HgTlN3O6 (R3): theory against experiment

Lattice constant a
- calculated, HSE06: 7.838 Å
- measured: 7.73 Å (powder X-ray diffraction)